crystal & symmetry & case & observed & theory & remark & result \\
\hline
La4SbSe3 & I4/mmm, tetragonal & substitutional Sn impurity at the Sb site, 1 of 5 replaced & - & r²SCAN+SOC & - & density of states within about 0.4 eV of the Fermi energy 0.541 states/eV per atom \\
Ti3TaGa2N2 & P3m1, trigonal & substitutional Fe impurity at the Ga site (next to 6 Ga and 6 Ti), 1 of 8 replaced & - & MACE-MPA-0 (machine-learned potential) & - & ΔE_sub 1.4 eV \\
FeCuO & P4/nmm, tetragonal & nanosheet, N = 2 layers & - & rVV10 & not the ground state & density of states within about 0.2 eV of the Fermi energy 0.749 states/eV per atom; electron spin polarization in an energy window around E_F -49.54 %; maximum local spin moment 2.946 Bohr magnetons \\
Heusler Rh2CuSn & Fm-3m & (110) surface, 8.7 Å film & - & r²SCAN & - & surface energy 1.7 J/m2 \\
Ni7Cu2 & P-62m, hexagonal & neutral Ni-on-Cu antisite, calculated in a cell of 27 atoms & - & SOGGA & - & density of states within about 0.4 eV of the Fermi energy 1.541 states/eV per atom; electron spin polarization in an energy window around E_F -60.02 %; total magnetic moment per cell 12.18 Bohr magnetons; maximum local spin moment 0.671 Bohr magnetons \\
Pt9Zn2In & P4/mmm, tetragonal & neutral vacancy on the Pt sublattice (site 1 of 4), calculated in a cell of 24 atoms & - & r²SCAN & - & density of states within about 0.4 eV of the Fermi energy 0.749 states/eV per atom \\
lithium triniobate & Cm, monoclinic & - & LiNb3O8 (P21/c): band gap = 3.76 eV (powder, diffuse reflectance) & r²SCAN+rVV10 & - & calculated largest energy gap near the Fermi level 2.760 eV; calculated highest occupied to lowest unoccupied eigenvalue gap 2.760 eV \\
HfMoGa6 & P4/mmm, tetragonal & substitutional Ti impurity at the Hf site, 1 of 4 replaced & - & GGA-PBEsol & - & ΔE_sub 0.0 eV \\
In5Sb3S3 & Pmm2, orthorhombic & - & - & TM & - & threshold energy for strong absorption (10 per micrometer) 1.737 eV; 589 nm reflectivity 33.99 %; n at 589 nm 3.601; k at 589 nm 0.806; n at 193 nm 1.046; k at 193 nm 1.801 \\
Fe2Al & I4/mmm & - & - & HSE06 & - & density of states within about 0.2 eV of the Fermi energy 0.241 states/eV per atom; electron spin polarization in an energy window around E_F -8.10 %; maximum local spin moment 2.917 Bohr magnetons \\
Rb2CdZn2O4 & C2/m, monoclinic & - & - & GAM & - & m_e* 0.31 m_e \\
CoPt & - & (10-10)-oriented film, t ≈ 9 Å, outermost Pt atoms replaced with Al & - & GGA-PBEsol & - & density of states within about 0.2 eV of the Fermi energy 0.966 states/eV per atom; electron spin polarization in an energy window around E_F -48.85 %; maximum local spin moment 1.868 Bohr magnetons \\
Y6FeIn2 & P-62m & neutral Y vacancy (14-fold site), 27-atom cell, from the pure elements & - & r²SCAN & doubtful: it includes the strain energy of another functional's geometry & formation energy E_f 1.6 eV \\
PdFe3CuNi2 & P1, triclinic & - & - & MACE-MPA-0 (machine-learned potential) & - & G_Hill 61.09 GPa; Hill-averaged Young's modulus 163.1 GPa; highest Gamma-point phonon wavenumber of the calculated cell 230.1 cm⁻¹; mixing energy relative to PdCu4Ni2 and PdFe4Ni2 in the P-1 structure -7.744 meV atom⁻¹; Poisson's ratio (Hill) 0.335; polycrystalline longitudinal elastic wave velocity v_l 5.295 km/s \\
(110)-oriented IrCo7Ni2 surface & C2/m, monoclinic & film 9.8 angstroms in thickness & - & GGA-PBEsol & - & net magnetic moment μ 1.4 μB per atom \\
(110)-oriented Mn8Si surface & I4/mmm, tetragonal & film 10.4 angstroms in thickness & - & PBEsol+DMFT & - & max. long-lived d moment (PM state) 2.897 Bohr magnetons; largest equal-time local magnetic moment of any d shell 3.239 Bohr magnetons \\